First-principles data

compound & space group & system & method & volume per atom [Å3/atom] & experiment \\
\hline
ZB GaAs & - & -2% uniaxial strain parallel to [001] & WC & 23.0 & unstrained GaAs (F-43m): volume = 22.59 Å³/atom (diffraction) \\
SrCaCu2Se4 & P4/mmm & - & MACE-MPA-0 (machine-learned potential) & 24.2 & - \\
TaNbW2 & P2/m & - & PET-MAD-S 1.6 (machine-learned potential) & 16.9 & - \\
Cd6Sn2Se7Te & Pm & - & PBEsol & 23.9 & - \\